First-principles data

Within GFN1-xTB (tight binding), wurtzite AlP in P63mc (+2% uniaxial strain along [11-20]) is found to have a volume of 22 Å³/atom.
Within MACE-MPA-0 (machine-learned potential), SrPbNb2O6 in P4/mmm is found to have a volume of 14 Å³/atom.
Within MACE-MPA-0 (machine-learned potential), SnPb<sub>2</sub>Se<sub>2</sub>Te in I4/mmm is found to have a volume of 31 Å³/atom.
greenockite (CdS) (+2% strain applied along the [11-20] axis) was studied in DFT (PBEsol), where its volume equals 25 Å³/atom. Measurements on unstrained CdS (P63mc) find a volume of 25.12 Å³/atom (diffraction).
HgMnS2 in Cm (-1.6% biaxial strain in the (001) plane) was studied in MACE-MPA-0 (machine-learned potential), where its volume equals 24 Å³/atom.
ordered FeGe<sub>0.5</sub>Si<sub>0.5</sub> in P2<sub>1</sub> (external pressure of 3 GPa) was studied in DFT (PBE), where its volume equals 12 Å³/atom.
HfSi<sub>2</sub>N<sub>4</sub> in P2<sub>1</sub>/m was studied in DFT (PBEsol), where its volume equals 12 Å³/atom.
ZrHfSiGeO<sub>8</sub> in Cm was studied in MACE-MPA-0 (machine-learned potential), where its volume equals 12 Å³/atom.
Within DFT (PBEsol), PbCaZr2O6 in Cmmm is found to have a volume of 13 Å³/atom.
PI<sub>3</sub> in R-3 (-0.5% strain applied along the [1-100] axis) was studied in r²SCAN+D3(BJ), where its volume equals 39 Å³/atom.
SnNiAg<sub>2</sub> in Pm ((001) biaxial strain, ε = +2.25%) was studied in PW91, where its volume equals 18 Å³/atom.
Within DFT (PBE), Al<sub>3</sub>In<sub>3</sub>P<sub>3</sub>Sb<sub>2</sub>As in Pmm2 is found to have a volume of 27 Å³/atom.
Within PET-OMAD-S (machine-learned potential), NbTa<sub>2</sub>SbO<sub>10</sub> in Pm is found to have a volume of 14 Å³/atom.
Within PBE+D3, SbSn2 in P2 is found to have a volume of 29 Å³/atom.
Within r²SCAN+rVV10, Sn2PbSiO8 in P2 is found to have a volume of 11 Å³/atom.
ordered Mg<sub>0.5</sub>Zn<sub>0.5</sub>O in Cm (external pressure of 4 GPa) was studied in PET-OMat-S (machine-learned potential), where its volume equals 12 Å³/atom.
Within DFT (PBE), cubic PbTiO3 in Pm-3m is found to have a volume of 12 Å³/atom. When PbTiO3 (P4mm) is measured, the volume is 12.68 Å³/atom (298 K, diffraction).
Within GFN1-xTB (tight binding), Mo4S7Se in Cm (+0.5% uniaxial strain along [010]) (remark: doubtful: it relaxed to a cell whose proportions differ from the given one's by over 8%) is found to have a volume of 18 Å³/atom.
Zr<sub>4</sub>CAs<sub>4</sub> in I4/mmm (external pressure of 1 GPa) was studied in PET-MAD-S 1.6+D3(BJ) (machine-learned potential), where its volume equals 26 Å³/atom.
CdPbSSe in P4/mmm was studied in DFT (r2SCAN), where its volume equals 25 Å³/atom.
SnTiBa<sub>2</sub>O<sub>6</sub> in Fm-3m was studied in MACE-MPA-0 (machine-learned potential), where its volume equals 14 Å³/atom.
Within DFT (r2SCAN), ordered AlP<sub>0.25</sub>As<sub>0.75</sub> in Pmm2 ((001) biaxial strain, ε = +1.5%) is found to have a volume of 23 Å³/atom.
Within DFT-LDA, cassiterite (SnO<sub>2</sub>) (-1.5% strain applied along the [001] axis) is found to have a volume of 12 Å³/atom. In experiments on unstrained SnO2 (P42/mnm), the volume is 11.92 Å³/atom (diffraction).
W<sub>3</sub>Ta<sub>4</sub>ZrC<sub>8</sub> in R3m ((0001) biaxial strain, ε = -0.8%) was studied in DFT (PBEsol), where its volume equals 11 Å³/atom.